Compound; Symmetry; System; Method; Remark; Result; experiment
Y6O3N2; C2/m; -; SevenNet-l3i5 (machine-learned potential); without LO-TO splitting; top zone-centre optical mode 432 cm^-1; -
Ca1 I2 O6; C2/c; -; r²SCAN; -; electron effective mass 0.77 m_e; -
Fr3HF2; P-3m1; -; HSE; -; compression modulus 16 GPa; -
Rh2O3(II)-type Fe2O3; Pbcn; +1% uniaxial strain along [100]; r²SCAN; -; net magnetic moment μ 2.00 μ_B/atom; unstrained Fe2O3 (γ, defect spinel, Fd-3m): saturation moment per atom 0.5 μB
C3 Ta2 Zr1; I4/mmm; -; r²SCAN+rVV10; -; calculated band gap Eg 0.00 eV; -
Ga1 Ni6 Zr1; P4/mmm; -; HISS; -; density of states within about 0.2 eV of the Fermi energy 0.258 states/eV per atom; -
Ag4 Al3 Co1; R3m; spins ferromagnetic; r²SCAN; -; average volume per atom 15.5 Å3/atom; -
In3AuSb4; P4/mmm; -; LDA; -; calculated band gap Eg 0.00 eV; -
Ag3 Au1 Ca1 In2 Mg1; R-3m; -; rMS-RPBEl; doubtful: it includes the strain energy of another functional's geometry; energy relative to the ordered Cm structure -3.447 meV per atom; -
In1 N3 Sc1 Y1; Imm2; -; GGA-PBEsol; -; average volume per atom 12.7 Å3/atom; -
C22H12Se4; P-1; -; r²SCAN+rVV10; -; average volume per atom 11.4 Å3/atom; -
As2 Ba2 Ni1; I4/mmm; -; optB88-vdW; -; net magnetic moment μ 0.24 μ_B/atom; -
Mg4NiPtS8; C2/m; -1.6% uniaxial strain along [100]; HSE; doubtful: the average over energy may be far from the value at the Fermi level itself, and can even change the other way; density of states within about 0.4 eV of the Fermi energy 0.158 states/eV per atom; -
C4H8I4Sn; P-421c; -; r²SCAN+D3(BJ); -; average volume per atom 18.7 Å3/atom; volume 19.25 Å³/atom (298 K, diffraction)
HfSiO4; I41/amd; +1% biaxial strain in the (001) plane, other dimensions held; GLLB-SC; -; calculated direct gap Eg,dir 8.922 eV; -
Cu3 Lu1 Ni4 O12; Im-3; -; GGA-PBEsol; without LO-TO splitting; top zone-centre optical mode 641 cm^-1; -
Cd2 O8 S1 Te1; P-4m2; at 1 GPa; SOGGA; doubtful: the cell may not be fully relaxed; calculated band gap Eg 2.16 eV; -
Au4MnTe4; I-42m; -; LDA; -; "density of states within about 0.2 eV of the Fermi energy 0.441 states/eV per atom; spin polarisation in the vicinity of the Fermi level 27.96 %; largest local magnetic moment (spin contribution) 3.955 μ_B"; -
Cu7 W6; R-3m; +1% uniaxial strain along [1-100]; HSE; -; calculated band gap Eg 0.00 eV; -
Co1 Hf4 Ni3 Si4; Pm; -; TPSS; -; density of states within about 0.4 eV of the Fermi energy 0.554 states/eV per atom; -
Bi4 Cu1 Pd3 Sr2; P-4m2; -; PET-MAD-S 1.6 (machine-learned potential); -; enthalpy of formation -0.55 eV atom⁻¹; -
CoInAl2; Cmcm; -; HSE03; -; average volume per atom 15.8 Å3/atom; -
B1 Co2; Fddd; spins alternating (100) planes; GGA-PBEsol; -; average volume per atom 8.3 Å3/atom; B1 Co2 (I4/mcm): volume 8.85 Å³/atom (diffraction)
Al2 Mg4 Y3; C2/m; -; GGA-PBEsol; -; density of states within about 0.2 eV of the Fermi energy 0.637 states/eV per atom; -
Co1 Fe1 Sc1; Imma; -; GGA-PBEsol; -; enthalpy of formation -0.33 eV atom⁻¹; -
As4 Ir4 Se1 Te3; R3; -; LAK; -; calculated direct gap Eg,dir 1.796 eV; -
Bi1 C2 Zn1 Zr4; P-6m2; +1% biaxial strain in the (10-10) plane; MACE-MPA-0 (machine-learned potential); -; average volume per atom 18.2 Å3/atom; -
Sr2MnO3; C2/c; -; PET-OMat-S (machine-learned potential); not the ground state; minimum optical phonon frequency ω_min at the Γ point (imaginary modes negative) 58.77 cm^-1; -
Cr1 O12 W3; Cm; at 10 GPa; GGA-PBEsol; doubtful; electron effective mass 0.45 m_e; -
Bi1 O2 Sb1 Sr2 Te3; Cm; -; r²SCAN+rVV10; doubtful; electron effective mass 0.31 m_e; -
Bi2 C2 Ga1 In1 O2; P3m1; on the lattice of Y2InGaC2O2; GGA-PBEsol; -; "avg. NN distance rNN 2.089 Å; mean Bi-site bond distance (CN = 6) 2.454 Å"; -
Na1 Se2 Tb1; R-3m; +3% biaxial strain in the (11-20) plane; GGA-PBEsol; -; "lattice parameter c 21.25 Å; density 5.362 g/cm3; avg. NN distance rNN 2.911 Å; shortest center-to-vertex distance in the Se coordination polyhedron 2.862 Å; maximum distance from Se to its first-shell neighbors 3.142 Å; lattice strain Δd/d0 of the (11-20) planes -1.484 %"; unstrained Na1 Se2 Tb1 (α-NaFeO2 type, R-3m): a = 4.142, c = 20.8 Å (hexagonal axes)